{"compound": "RbKAuSb", "space_group": "P21/m", "method": "PBEsol", "cell volume per atom [Å3/atom]": 34.5}
{"compound": "InB3As2SbP", "space_group": "Pm", "method": "HISS", "cell volume per atom [Å3/atom]": 18.6}
{"compound": "SrCaNI", "space_group": "P-6m2", "method": "PBEsol+D3(BJ)", "ΔHf [eV per atom]": -1.71}
{"compound": "BaLa2Cu", "space_group": "P4mm", "system": "on the lattice of BaLa2Ag", "method": "HSE06", "calculated band gap Eg [eV]": 0.00}
{"compound": "BiIn", "space_group": "P4/mmm", "measured": "BiIn (P4/nmm): volume = 29.88 Å³/atom (diffraction)", "method": "r2SCAN-L", "cell volume per atom [Å3/atom]": 30.4}
{"compound": "Pb2Hg4Se3S3", "space_group": "P1", "system": "+3% biaxial strain parallel to (001), zero out-of-plane strain", "method": "DD-r2SCANH", "calculated minimum direct band gap [eV]": 2.163}
{"compound": "chalcopyrite silver thioaluminate", "measured": "band gap = 3.19 eV (single crystal, 300 K, thermoreflectance)", "method": "DD-PBE0", "calculated band gap Eg [eV]": 3.24}
{"compound": "solid hydrogen peroxide (HO)", "space_group": "P41212", "system": "at 2 GPa", "method": "rVV10", "lowest optical-branch frequency at the BZ center (negative for an imaginary mode) [cm-1]": 110.8}